- Cu2CN2 (I4/mmm), -0.75% biaxial strain in the (100) plane: r²SCAN (remark: without LO-TO splitting) highest zone-center phonon 2004 cm-1
- SrAl2Si2 (P-3m1), +1% uniaxial strain along [0001]: CHGNet 0.3.0 (machine-learned potential) (remark: without LO-TO splitting) highest zone-center phonon 200 cm-1
- ordered Si₀.₅Ge₀.₅ (Pmma), biaxially strained by -2.4% in the (100) plane: PBE (remark: without LO-TO splitting) highest zone-center phonon 480 cm-1 [experiment: Si0.5Ge0.5 (diamond-type random alloy, Fd-3m): highest zone-centre phonon = 490 cm⁻¹ (film, 300 K, Raman scattering)]
- BaCd2Sb2 (P-3m1), on the lattice of BaCd2As2: PET-OMAD-S (machine-learned potential) (remark: without LO-TO splitting) highest zone-center phonon 181 cm-1
- ordered Si₀.₅Ge₀.₅C (P6̄m2): LDA (remark: without LO-TO splitting) highest zone-center phonon 960 cm-1
- PdPtFe (Imm2): EAM (force field) (remark: without LO-TO splitting) highest zone-center phonon 220 cm-1
- boron subphosphide (B₆P) (R3̄m), at a pressure of 1.5 GPa: AM05 (remark: without LO-TO splitting) highest zone-center phonon 1069 cm-1
- Al2TeSe (R3m): PBE+D3(BJ) (remark: without LO-TO splitting) highest zone-center phonon 447 cm-1
- TaSrP₂Br (Ima2): PET-OMAD-S (machine-learned potential) (remark: without LO-TO splitting) highest zone-center phonon 525 cm-1
- H2NbSbO6 (R-3): SevenNet-0 (machine-learned potential) (remark: without LO-TO splitting) highest zone-center phonon 1474 cm-1
- gallium antimonide (GaSb) (P4/mmm): PBEsol (remark: doubtful: the k-mesh, or the interpolation on it, may be too coarse; without LO-TO splitting) highest zone-center phonon 106 cm-1 [experiment: GaSb (zinc blende, F-43m): highest zone-centre phonon = 225.6 cm⁻¹ (Raman scattering)]
- CdSrPCl (Pmm2): PET-OMat-S (machine-learned potential) (remark: without LO-TO splitting) highest zone-center phonon 292 cm-1